DFT results

With PBEsol, we obtain for La4Ag2PbGa (R-3m) (+2.4% uniaxial strain along [11-20]) a computed band gap of 0.0 eV.
With PBEsol+DMFT, we obtain for SrMnPtAs2 (F222) a computed band gap of 0.0 eV.
With r2SCAN, we obtain for PtAg3Cu4 (Pmm2) (+1.5% isotropic strain within the (010) plane) a computed band gap of 0.0 eV.
With HSE03, we obtain for CrPt5 (Pm) (+2.4% uniaxial strain along [010]) a computed band gap of 0.0 eV.
Calculations on Na2Co2TeO6 (C2/m) with HSE06 (remark: doubtful: the cells may differ in a second way, such as a distortion that only some of them made, so their differences needn't come from the stated change) yield a computed band gap of 1.1 eV.
Calculations on C7H11NO4 (P21) (at 1 gigapascals) with DD-r2SCANH yield a computed band gap of 8.4 eV.
With PBEsol, we obtain for BaPdGa6 (P4/mmm) (-1% isotropic strain within the (001) plane) a computed band gap of 0.0 eV.
Calculations on LaLiCdAs2 (P3m1) (+0.75% isotropic strain within the (0001) plane) with mTASK yield a computed band gap of 1.9 eV.
With r2SCAN, we obtain for Fe3Ir5CoNi (Pm) a computed band gap of 0.0 eV.
With revTPSS, we obtain for Sr2RuS4 (I4/mmm) a computed band gap of 0.0 eV.
With LDA (VWN), we obtain for hexagonal LiO (P63/mmc) (initial space group P63/mmc) a computed band gap of 2.0 eV. Experimentally, it has an optical gap of 3.0 eV (powder, 295 K, UV/Vis diffuse reflectance).
With HSE06, we obtain for hexagonal CdSe ([11-20], [0001] shear strain component = +2.25%) a computed band gap of 1.5 eV. Experiment gives unstrained CdSe (α, P63mc) a band gap of 1.74 eV (298 K).
With r2SCAN, we obtain for HfTiAu8Zn6 (Cmmm) (uniaxially strained by +2.4% along [100], zero transverse strain) a computed band gap of 0.0 eV.
With HSE06, we obtain for CdMg5 (P-62m) a computed band gap of 0.0 eV.
Calculations on C6H4F4I2N2 (P-1) with rVV10 yield a computed band gap of 2.9 eV.
With HSE06, we obtain for La4FeCuCo2Ge8 (Cm) a computed band gap of 0.0 eV.
With rev-vdW-DF2, we obtain for BaIn2O4 (R-3m) ([1-100], [11-20] shear strain component = +3.6%) a computed band gap of 1.0 eV. Experimentally, unstrained BaIn2O4 (monoclinic, P21/c) has a band gap of 2.8 eV (powder, diffuse reflectance).
Calculations on SiTe (C2) with HISS yield a computed band gap of 1.1 eV. Experiment gives SiTe (amorphous) an optical gap of 1.24 eV (mobility edge to mobility edge transition, pump-probe reflectivity).
With LDA (VWN), we obtain for CaAt2 (P-3m1) (+1% isotropic strain within the (0001) plane) a computed band gap of 2.7 eV.
Calculations on Pd2CuSn (P4/mmm) (at 4 gigapascals) with HSE06 yield a computed band gap of 0.0 eV.
Calculations on CsRbPtH4 (I-4m2) (uniaxial strain ∥ [100]: +2%) with optB88-vdW yield a computed band gap of 2.3 eV.
With HISS, we obtain for Pd3CuIn2 (P3m1) a computed band gap of 0.0 eV.
Calculations on Y2Ge2O7 (C2/c) with PBEsol yield a computed band gap of 4.0 eV.
With HSE12s, we obtain for Fe2CoNi4 (Imm2) a computed band gap of 0.0 eV.
With rev-vdW-DF2, we obtain for Ta4IrCu3 (Pmmm) (uniaxial strain ∥ [010]: +2.25%) a computed band gap of 0.0 eV.
Calculations on C10H8Br2F2N2Pt (P-1) (at 0.5 GPa) with r2SCAN+rVV10 yield a computed band gap of 2.4 eV.
With r2SCAN, we obtain for ZrO2 (P42/nmc) (+2.25% shear strain between [001] and [110]) a computed band gap of 4.6 eV. Experimentally, unstrained ZrO2 (tetragonal, P42/nmc) has a band gap of 5.8 eV.
Calculations on Ga3SiCP2N (Pm) with MN15 yield a computed band gap of 2.9 eV.
Calculations on Mg2AsN3 (Cmc21) with DD-r2SCANH yield a computed band gap of 4.9 eV.
With AM05, we obtain for normal spinel MgAl2O4 (uniaxial strain ∥ [111]: -0.75%) a computed band gap of 5.4 eV.
Calculations on NiPtBi3 (P21/m) (uniaxially strained by +1.5% along [001], zero transverse strain) with HSE12s yield a computed band gap of 0.0 eV.
Calculations on K2NiF4-type Ba2SnO4 (uniaxial strain ∥ [110]: +2%) with SCAN yield a computed band gap of 3.3 eV.